DFT results

| crystal | space group | system | experiment | functional | remark | result |
|---|---|---|---|---|---|---|
| rhombohedral manganese phosphorus triselenide | R-3, rhombohedral | - | optical gap = 2.5 eV | rev-vdW-DF2 | - | calculated band gap 0.71 eV |
| tetragonal Li2SrTa2O7 | I4/mmm, tetragonal | - | - | SevenNet-l3i5 (machine-learned potential) | without LO-TO splitting | top optical phonon 763 cm⁻¹ |
| HfW2Mo3N6 | P-3m1 | at 6 GPa | - | DFT-PBEsol | - | lattice constant a 2.842 Å; lattice constant c 17.09 Å; density 12.75 g/cm³; mean distance to the nearest neighbour 2.160 Å; shortest distance from Mo to its first shell of neighbours 2.147 Å; longest distance from Mo to its first shell of neighbours 2.183 Å |
| tetragonal Sr2HfZrO6 | P4/mbm, tetragonal | -2.4% (001) biaxial strain | - | DFT-PBE | doubtful | hole mass (harmonic mean over directions) 0.827 m_e |
| Pt2Si3 | P63/mmc | -2.25% biaxial strain in the (0001) plane, other dimensions held | - | revPBE | - | density of states within about 0.2 eV of the Fermi level 0.289 states/eV per atom; energy relative to the unstrained cell 19.98 meV/atom; mean in-plane stress, positive in tension -9.088 GPa |
| hexagonal LiAlPI | P63mc, hexagonal | -2% (0001) biaxial strain | - | PBE+D3 | doubtful | density of states within about 0.2 eV of the Fermi level 0.153 states/eV per atom |
| trigonal HgZnSeTe | P3m1, trigonal | - | - | Stillinger-Weber (force field) | - | shear modulus (Hill average) 20.72 GPa; Young's modulus (Hill average) 55.03 GPa; elastic constant C11 78.52 GPa; elastic constant C12 39.65 GPa; elastic constant C13 38.25 GPa; elastic constant C33 91.97 GPa |
| triclinic Be4La2YScO10 | P1, triclinic | under uniaxial strain of -3% in the [001] direction | - | PET-OMat-S (machine-learned potential) | - | energy relative to the unstrained cell 3.655 meV/atom; uniaxial stress, positive in tension -3.281 GPa |
| Au2InScF6 | Fm-3m | - | - | vdW-DF-C09 | - | density of states within about 0.2 eV of the Fermi level 0.328 states/eV per atom |
| monoclinic ScGaAl2N4 | Pm, monoclinic | ε_biax = +4.5% in the (010) plane, all other strains zero | - | DFT-PBEsol | - | static permittivity 11.9 |
| Na3N | P6/mmm | +1.12% shear strain between [0001] and [1-100] | - | SevenNet-0 (machine-learned potential) | - | energy relative to the unstrained cell 0.120 meV/atom; shear stress 0.164 GPa |
| wurtzite aluminum arsenide | P63mc, hexagonal | - | AlAs (F-43m): volume = 22.67 Å³/atom (diffraction) | PET-OMat-S (machine-learned potential) | - | volume 23.6 Å³ per atom |
| CuAu-ordered Ga2PAs | P-4m2 | - | - | GFN1-xTB (tight binding) | without LO-TO splitting | top optical phonon 295 cm⁻¹ |
| Pt2LaZn | P4/mmm | - | - | DFT-PBEsol | - | calculated band gap 0.00 eV |
| tetragonal PbSi2C3 | I-4m2, tetragonal | - | - | DFT-PBE | - | volume 12.8 Å³ per atom |
| GeSn2C3 | P3m1 | at 4 GPa | - | rev-vdW-DF2 | - | calculated band gap 0.00 eV |
| hexagonal Li3Cl2Br | P-6m2, hexagonal | - | - | DFT-HSE06 | - | calculated band gap 5.73 eV |
| rutile-type silica | - | - | formation enthalpy = -874.4 kJ/mol (stishovite, 298 K) | vdW-DF2 | doubtful: it includes the strain energy of another functional's geometry | energy of formation -2.55 eV per atom |
| orthorhombic Ta3CB2 | Amm2, orthorhombic | - | - | PET-OMAD-S (machine-learned potential) | - | energy of formation -0.42 eV per atom |
| monoclinic NiP2 | C2/c | - | volume = 14.50 Å³/atom (diffraction) | MACE-MPA-0 (machine-learned potential) | - | volume 14.7 Å³ per atom |
| cubic MgCuAl4O8 | F-43m, cubic | under uniaxial strain of -2% in the [001] direction | - | DFT-PBEsol | - | density 4.066 g/cm³; mean distance to the nearest neighbour 1.910 Å; shortest distance from Al to its first shell of neighbours 1.898 Å; longest distance from Al to its first shell of neighbours 1.929 Å; mean transverse strain 0.829 % |
| cubic MnCoS | P-43m, cubic | - | - | DFT-PBEsol | - | volume 13.3 Å³ per atom |
| rhombohedral HTaO3 | R-3c, rhombohedral | - | - | PET-OMat-S (machine-learned potential) | - | volume 9.1 Å³ per atom |
| YCrO3 | Pnma | - | ordered moment = 2.45 μB (orthorhombic perovskite, for Cr, 12 K, neutron powder diffraction) | BLYP | not the ground state | largest spin moment on one atom 2.616 μB |